First-principles data

Formula  Symmetry  Case  Theory  Remark  Result  expt.
L12 AgCu3  -  -  EAM (force field)  -  V/N 13.5 Å3/atom  -
Sr3In3Ge2NbO14  P321, #150  -  MACE-MPA-0 (machine-learned potential)  -  V/N 15.5 Å3/atom  -
Pt3S2Se2Te2  P3m1, #156  +3% uniaxial strain along [11-20]  DFT-LDA  -  density of states within about 0.2 eV of the Fermi energy 0.312 states/eV per atom  -
Nb2SSeTe2  P3m1  -  r2SCAN+rVV10  -  density of states within about 0.4 eV of the Fermi energy 0.728 states/eV per atom  -
SnZrPb2O6  Pm, #6  +1.5% biaxial strain in the (001) plane  SevenNet-l3i5 (machine-learned potential)  -  energy relative to the unstrained structure 4.068 meV per atom; mean biaxial stress (tension positive) 2.883 GPa  -
NiSeO4  Cmcm  -  optPBE-vdW  not the ground state  maximum atom-resolved spin moment 1.592 μ_B  -
Al5Sb3Te3  Pmm2, #25  -  PET-OMat-S+D3(BJ) (machine-learned potential)  -  bulk modulus 39 GPa  -
Al6IrY  P4/mmm, #123  -  r2SCAN meta-GGA  -  wavenumber of the lowest-lying optical phonon at the Brillouin zone centre (negative if imaginary) 53.38 cm-1  -
MnCs2F2Br4  I4/mmm, #139  -  r2SCAN meta-GGA  -  CBM effective mass 0.86 m_0  -
Mo5Ta2  R-3m, #166  -  EAM (force field)  -  G_Hill 104.5 GPa; Hill-averaged Young's modulus 274.1 GPa; single-crystal elastic constant C11 385.2 GPa; single-crystal elastic constant C12 175.5 GPa; single-crystal elastic constant C13 170.4 GPa; single-crystal elastic constant C33 376.8 GPa  -
Pb3SnZn2Rh8Fe2  I4/mmm, #139  -1.6% uniaxial strain along [001]  DFT (PBEsol)  -  density of states within about 0.4 eV of the Fermi energy 0.734 states/eV per atom; spin polarisation of the electronic states near the Fermi level -57.27 %; maximum atom-resolved spin moment 3.172 μ_B; energy relative to the unstrained structure 1.353 meV per atom; uniaxial stress (+ tensile, − compressive) -1.467 GPa  -
BF2  P21/c, #14  -  r2SCAN+rVV10  doubtful: two programs disagree under rev-vdW-DF2  lattice parameter a 4.597 angstrom; cell parameter along the b axis 6.219 angstrom; lattice constant c 6.188 angstrom  a = 4.826 Å (single crystal, single-crystal X-ray diffraction, on the paper's own axes)
InHf2N  P63/mmc, #194  -  SevenNet-0 (machine-learned potential)  -  wavenumber of the lowest-lying optical phonon at the Brillouin zone centre (negative if imaginary) 30.73 cm-1  -
Ta3Ru4Cu  Pmmm  -1% uniaxial strain along [001]  r2SCAN meta-GGA  -  density of states within about 0.2 eV of the Fermi energy 0.294 states/eV per atom; energy relative to the unstrained structure 1.229 meV per atom; uniaxial stress (+ tensile, − compressive) -2.431 GPa  -
Sc4Rh3Cu  P4/mmm  -  MACE-MPA-0 (machine-learned potential)  -  enthalpy of formation -0.83 eV per atom  -
O  C2/m, #12  -  r2SCAN+D3(BJ)  doubtful  hole eff. mass (directional harmonic avg.) 2.034 m_0  -